Computed values

When Li2MgCdAs2 (space group P-4m2, #115) is calculated with sX-LDA, the calculated direct band gap is 1.279 eV and the direction-averaged hole mass m_h (harmonic mean) is 0.216 m_e.
When SiO2 (space group C2/m) is calculated with PBEsol, the calculated direct band gap is 5.736 eV. As measured, SiO2 (P42/mnm) has an optical gap of 8.75 eV (single crystal, 290 K, optical absorption threshold).
We ran r2SCAN+D3(BJ) on C16F8I2 (space group P21/c) (at 8 GPa) and found that its calculated direct band gap is 2.022 eV.
When HfPtSSe3 (space group Pm, #6) is calculated with HSE06+D3, the calculated direct band gap is 1.318 eV, the VRH shear modulus G is 19.98 GPa, the aggregate Young's modulus Y (VRH) is 49.52 GPa and the Poisson's ratio (Hill) is 0.239.